B1 rubidium fluoride
functional: rev-vdW-DF2
lattice parameter a: 5.646 Å
observed: a = 5.64 Å (cF8)

potassium chloride
functional: B3LYP
E_f: -2.18 eV per atom
observed: formation enthalpy -436.7 kJ/mol, or -2.263 eV/atom (cubic)

NbRh3 [Pm-3m]
functional: r²SCAN-L
mean atomic volume: 14.7 Å^3/atom
observed: volume 14.34 Å³/atom (diffraction)

Sr2Co2O5 [Ima2]
functional: DFT-HSE06
calculated band gap Eg: 2.70 eV

rubidium calcium fluoride [Pm-3m, #221]
functional: LAK
calculated minimum direct energy gap: 7.36 eV
observed: band gap 10.8 eV (perovskite, impurity luminescence excitation spectrum)

cubic potassium niobate
functional: vdW-DF2
B0: 164 GPa
observed: KNbO3 (perovskite, Amm2): bulk modulus 138 GPa

LiIn [Fd-3m]
functional: optB86b-vdW
elastic stiffness coefficient c33: 37.7 GPa
elastic stiffness coefficient c44: 27.7 GPa
elastic stiffness coefficient c66: 27.7 GPa
observed: C44 26.66 GPa (single crystal, 293 K, ultrasonic)

α-As2Te3 [C2/m]
functional: RPBE
remark: it relaxed far from the starting structure; from a calculation that gave no moduli
elastic stiffness coefficient c11: 1.0 GPa
elastic stiffness coefficient c12: 0.4 GPa
elastic stiffness coefficient c13: 0.7 GPa
elastic stiffness coefficient c33: 13.6 GPa
elastic stiffness coefficient c44: 14.1 GPa
elastic stiffness coefficient c66: 0.1 GPa

rock-salt CsF [Fm-3m]
functional: DFT-r2SCAN
E_f: -2.86 eV per atom
observed: formation enthalpy -554.7 kJ/mol (298 K)

LuCo3 [R-3m, #166]
functional: rev-vdW-DF2
Lu spin moment: 0.15 μB
Co spin moment: 1.48 μB

cubic BaSnO3 [Pm-3m]
functional: r²SCAN0
B0: 175 GPa
observed: bulk modulus 178 GPa (cubic perovskite, powder, high-pressure x-ray diffraction)

brucite magnesium hydroxide
functional: SCAN
mean atomic volume: 7.9 Å^3/atom
observed: volume 8.20 Å³/atom (diffraction)

eulytine (bismuth orthosilicate)
functional: revPBE+D3
electronic part of the relative permittivity (εel): 4.29

monoclinic Ga2S3 [Cc]
functional: r²SCAN+rVV10
calculated band gap Eg: 2.34 eV
observed: optical gap 3.44 eV (α, monoclinic)

Cu2CdSiS4 [Pmn21, #31]
functional: rev-vdW-DF2
lattice parameter a: 7.626 Å
unit-cell parameter b: 6.454 Å
lattice parameter c: 6.262 Å
observed: a = 7.6, b = 6.48, c = 6.25 Å (diffraction, on the paper's own axes)

Fe2P-type dinickel phosphide
functional: AM05
mean atomic volume: 10.7 Å^3/atom
observed: volume 11.17 Å³/atom (diffraction)

tetragonal thallium indium diselenide
functional: DFT-PBEsol
calculated band gap Eg: 0.40 eV
observed: band gap 1.18 eV (300 K, optical absorption edge)

trigonal strontium digermanide
functional: optB86b-vdW
mean atomic volume: 25.2 Å^3/atom
observed: volume 25.11 Å³/atom (diffraction)

Co2TiGa [Fm-3m, #225]
functional: DFT-PBEsol
mean atomic volume: 11.9 Å^3/atom
observed: volume 12.50 Å³/atom (diffraction)

iron(II) iodide [P-3m1, #164]
functional: vdW-DF-cx
mean atomic volume: 29.4 Å^3/atom

boron subphosphide [R-3m, #166]
functional: B3LYP
E_f: -0.34 eV per atom
observed: formation enthalpy -129.7 kJ/mol (298 K, from white phosphorus; uncertainty up to 25 kcal/mol; assumed Debye temperature used, vapour equilibrium)

NaV2O4 [C2/c, #15]
functional: DFT-PBEsol
remark: in its own antiferromagnetic order
net magnetic moment μ: 0.00 Bohr magnetons per atom

Li2ZnGe [F-43m, #216], structure relaxed at the r²SCAN level
functional: r²SCANh
calculated minimum direct energy gap: 1.41 eV

wurtzite cadmium sulfide [P63mc, #186]
functional: PBEsol, harmonic, on the crystal relaxed again in that
remark: without LO-TO splitting
highest-frequency Γ mode without LO–TO splitting: 295 1/cm
observed: CdS (F-43m): highest zone-centre phonon 246 cm⁻¹ (film, 4.1 nm, 100 K, in situ resonant Raman)